DFT results

trigonal LuYO3 [P3m1] | MACE-MPA-0 (machine-learned potential) | shear modulus (Hill average): 49.00 GPa | Young's modulus (Hill average): 133.0 GPa | elastic constant C11: 263.8 GPa | elastic constant C12: 148.3 GPa | elastic constant C13: 104.1 GPa | elastic constant C33: 191.8 GPa
antifluorite Na2Se | PET-OMat-S (machine-learned potential) | shear modulus (Hill average): 12.57 GPa | Young's modulus (Hill average): 32.30 GPa | elastic constant C11: 42.17 GPa | elastic constant C12: 16.46 GPa | elastic constant C44: 12.38 GPa | Poisson's ratio (Hill average): 0.285
ZnO | MACE-MPA-0+D3(BJ) (machine-learned potential) | shear modulus (Hill average): 38.96 GPa | Young's modulus (Hill average): 107.0 GPa | elastic constant C11: 198.2 GPa | elastic constant C12: 122.5 GPa | elastic constant C13: 104.1 GPa | elastic constant C33: 210.3 GPa [expt.: shear modulus 44 GPa (wurtzite, ceramic), Young's modulus 125 GPa (ceramic, approximate, extrapolated to zero porosity, ultrasonic velocity), C11 207 GPa (300 K), C12 117.7 GPa (300 K), C13 101.3 GPa (hexagonal, single crystal, 293 K, ultrasonic), C33 210.9 GPa (zincite, single crystal, 298 K)]
cubic Ni4TiAl3 [Im-3m] | PET-OMat-S (machine-learned potential) | shear modulus (Hill average): 61.79 GPa | Young's modulus (Hill average): 163.7 GPa | elastic constant C11: 200.8 GPa | elastic constant C12: 133.1 GPa | elastic constant C44: 92.35 GPa | Poisson's ratio (Hill average): 0.325
3C-SiC [F-43m] | PBE | shear modulus (Hill average): 191.7 GPa | Young's modulus (Hill average): 442.6 GPa | elastic constant C11: 389.7 GPa | elastic constant C12: 125.2 GPa | elastic constant C44: 245.9 GPa [expt.: shear modulus 192 GPa (zinc blende (3C, beta), quoted earlier experiment), Young's modulus 470 GPa (sphalerite), C11 390 GPa (cubic), C12 142 GPa (β, single crystal, 298 K), C44 236 GPa]
trigonal NbZr2O6 [P-3m1] | MACE-MPA-0 (machine-learned potential) | shear modulus (Hill average): 86.60 GPa | Young's modulus (Hill average): 232.8 GPa | elastic constant C11: 362.5 GPa | elastic constant C12: 161.7 GPa | elastic constant C13: 220.0 GPa | elastic constant C33: 310.4 GPa
cubic CaSi2 [P4_132] | PET-OMAD-S (machine-learned potential) | shear modulus (Hill average): 13.41 GPa | Young's modulus (Hill average): 37.63 GPa | elastic constant C11: 71.82 GPa | elastic constant C12: 61.18 GPa | elastic constant C44: 24.43 GPa | Poisson's ratio (Hill average): 0.403
rhombohedral B2NP [R3m] | PBE | shear modulus (Hill average): 180.8 GPa | Young's modulus (Hill average): 419.9 GPa | elastic constant C11: 414.8 GPa | elastic constant C12: 90.42 GPa | elastic constant C13: 68.05 GPa
Cd3GaC [Pm-3m] | PET-OMat-S (machine-learned potential) | shear modulus (Hill average): 10.56 GPa | Young's modulus (Hill average): 29.73 GPa | elastic constant C11: 69.27 GPa | elastic constant C12: 45.75 GPa | elastic constant C44: 9.83 GPa | Poisson's ratio (Hill average): 0.407
cubic Pd3Fe [Pm-3m], on the lattice of Co3Fe | EAM (force field) | shear modulus (Hill average): 95.08 GPa | Young's modulus (Hill average): 267.3 GPa | elastic constant C11: 520.8 GPa | elastic constant C12: 449.5 GPa | elastic constant C44: 178.8 GPa | Poisson's ratio (Hill average): 0.406
GaP | PBE | shear modulus (Hill average): 51.55 GPa | Young's modulus (Hill average): 126.0 GPa | elastic constant C11: 124.5 GPa | elastic constant C12: 51.32 GPa | elastic constant C44: 64.90 GPa [expt.: shear modulus 56.5 GPa, Young's modulus 142 GPa, C11 141 GPa, C12 62 GPa, C44 70.47 GPa (single crystal, 300 K)]
trigonal Hg5Zn3S7Se [P3m1] | Stillinger-Weber (force field) | shear modulus (Hill average): 26.85 GPa | Young's modulus (Hill average): 72.26 GPa | elastic constant C11: 115.7 GPa | elastic constant C12: 60.40 GPa | elastic constant C13: 56.91 GPa | elastic constant C33: 123.0 GPa
hexagonal BaScGeH [P-6m2] | PBEsol | shear modulus (Hill average): 28.66 GPa | Young's modulus (Hill average): 72.28 GPa | Poisson's ratio (Hill average): 0.261 | longitudinal speed of sound in a polycrystal: 4.271 km/s | transverse speed of sound in a polycrystal: 2.428 km/s | elastic Debye temperature: 287.4 K
trigonal MgCd3Zn2S6 [P3m1] | PET-OMat-S+D3(BJ) (machine-learned potential) | shear modulus (Hill average): 20.20 GPa | Young's modulus (Hill average): 54.72 GPa | elastic constant C11: 88.95 GPa | elastic constant C12: 50.37 GPa | elastic constant C13: 43.74 GPa | elastic constant C33: 111.2 GPa
monoclinic Ti6C5 [C2/m] | PET-OMAD-S (machine-learned potential) | shear modulus (Hill average): 149.9 GPa | Young's modulus (Hill average): 356.6 GPa | Poisson's ratio (Hill average): 0.189 | longitudinal speed of sound in a polycrystal: 9.004 km/s | transverse speed of sound in a polycrystal: 5.576 km/s | elastic Debye temperature: 826.4 K
tetragonal ordered In0.8Ga0.2P [I-4m2] | PET-OMAD-S (machine-learned potential) | shear modulus (Hill average): 32.60 GPa | Young's modulus (Hill average): 84.27 GPa | elastic constant C11: 117.0 GPa | elastic constant C12: 31.51 GPa | elastic constant C13: 54.04 GPa | elastic constant C33: 95.37 GPa
CuAu-ordered In0.5Ga0.5Sb [P-4m2] | PET-MAD-S 1.6 (machine-learned potential) | shear modulus (Hill average): 23.90 GPa | Young's modulus (Hill average): 60.76 GPa | elastic constant C11: 79.79 GPa | elastic constant C12: 18.61 GPa | elastic constant C13: 33.93 GPa | elastic constant C33: 65.98 GPa
tetragonal MoO2 | MACE-MPA-0 (machine-learned potential) | shear modulus (Hill average): 68.09 GPa | Young's modulus (Hill average): 185.1 GPa | elastic constant C11: 253.4 GPa | elastic constant C12: 198.6 GPa | elastic constant C13: 183.3 GPa | elastic constant C33: 357.4 GPa
Fe8CuNi3 [P-3m1] | EAM (force field) | shear modulus (Hill average): 38.69 GPa | Young's modulus (Hill average): 105.8 GPa | elastic constant C11: 234.1 GPa | elastic constant C12: 100.1 GPa | elastic constant C13: 67.99 GPa | elastic constant C33: 258.6 GPa
alpha-CsPbI3 [Pm-3m] | PBEsol | shear modulus (Hill average): 7.42 GPa | Young's modulus (Hill average): 19.50 GPa | elastic constant C11: 43.46 GPa | elastic constant C12: 4.35 GPa | elastic constant C44: 3.35 GPa
rhombohedral ordered Mg0.5Zn0.5Se [R3m] | MACE-MPA-0+D3(BJ) (machine-learned potential) | shear modulus (Hill average): 20.39 GPa | Young's modulus (Hill average): 54.60 GPa | elastic constant C11: 90.77 GPa | elastic constant C12: 43.21 GPa | elastic constant C13: 35.40 GPa | elastic constant C33: 97.96 GPa
monoclinic Y4N3F3 [C2] | PET-MAD-S 1.6 (machine-learned potential) | shear modulus (Hill average): 34.23 GPa | Young's modulus (Hill average): 92.41 GPa
tetragonal ZrCrMnOs [I-4m2] | PET-OMat-S (machine-learned potential) | shear modulus (Hill average): 53.53 GPa | Young's modulus (Hill average): 145.6 GPa | highest zone-centre vibration of the computed cell: 270.8 cm⁻¹ | Poisson's ratio (Hill average): 0.360 | longitudinal speed of sound in a polycrystal: 4.745 km/s | transverse speed of sound in a polycrystal: 2.219 km/s
alpha-CaF2 | MACE-MPA-0 (machine-learned potential) | shear modulus (Hill average): 32.64 GPa | Young's modulus (Hill average): 84.91 GPa | elastic constant C11: 139.3 GPa | elastic constant C12: 36.83 GPa | elastic constant C44: 23.95 GPa [expt.: shear modulus 41.8 GPa (fluorite, isotropic polycrystalline average), Young's modulus 110 GPa, C11 165 GPa (293 K), C12 43.98 GPa (single crystal, 298 K), C44 33.9 GPa (293 K)]